Simulation summary

Ce₂Ni₂Zn (space group Immm, no. 71)
functional: r²SCAN
bulk modulus: 69 GPa

Cu₃In₂GaSe₆ (space group C2, no. 5)
functional: r2SCAN+rVV10
bulk modulus: 67 GPa

La16TiPd15Sb32 (space group I-42m)
functional: r2SCAN+rVV10
bulk modulus: 72 GPa

ZnGeO₃ ilmenite
functional: r2SCAN+rVV10
bulk modulus: 203 GPa

Zn₃CoFe₈O₁₆ (space group R3m, no. 160)
functional: r2SCAN+U
bulk modulus: 185 GPa

CaZn (space group Cmcm, no. 63)
functional: r²SCAN
bulk modulus: 35 GPa

NbCrSi (space group P6̄2m, no. 189)
functional: r²SCAN
bulk modulus: 173 GPa

HoRh2Si2 (space group I4/mmm)
functional: r²SCAN
bulk modulus: 169 GPa

Cu3BSe4 (space group I-42m)
functional: r²SCAN
bulk modulus: 85 GPa

FeB₄ (space group Pnnm, no. 58)
functional: r2SCAN+rVV10
bulk modulus: 286 GPa
experimental value: bulk modulus 252 GPa (orthorhombic Pnnm, 300 K, single crystal X-ray diffraction in diamond anvil cell)

Sr₂Sc₂Sn₂O (space group I4/mmm, no. 139)
functional: r2SCAN+rVV10
bulk modulus: 58 GPa

Ta2Cr3Si (space group P63/mmc)
functional: GGA-PBEsol
bulk modulus: 257 GPa

Zn₂FeAlTi₂(PO₄)₆ (space group R3, no. 146)
functional: r2SCAN+U
bulk modulus: 149 GPa

SrNi₃ (space group R3̄m, no. 166)
functional: r²SCAN
bulk modulus: 97 GPa

simmonsite (Na₂LiAlF₆)
functional: r2SCAN+rVV10
bulk modulus: 70 GPa

Pt₂Ga₃ (space group P3̄m1, no. 164)
functional: GGA-PBEsol
bulk modulus: 152 GPa

FeBe₃Cd₄Sn₈P₁₆ (space group I4̄, no. 82)
functional: r²SCAN
bulk modulus: 71 GPa

MgPd₃Ga₂ (space group P3̄m1, no. 164)
functional: r²SCAN
bulk modulus: 130 GPa

KAgO (space group I4/mmm)
functional: r²SCAN
bulk modulus: 33 GPa

ZnNi₂O₄ (space group I4₁/a, no. 88)
functional: r2SCAN+U
bulk modulus: 190 GPa

Y₅Pd₂Te₂ (space group Cmcm, no. 63)
functional: r²SCAN
bulk modulus: 57 GPa

Ho₂Ir₂Zn (space group Immm, no. 71)
functional: r²SCAN
bulk modulus: 134 GPa

Sc₂MgHf (space group Pmm2, no. 25)
functional: GGA-PBEsol
bulk modulus: 63 GPa

Ba₃MgNb₂O₉ (space group P3̄m1, no. 164)
functional: r²SCAN
bulk modulus: 142 GPa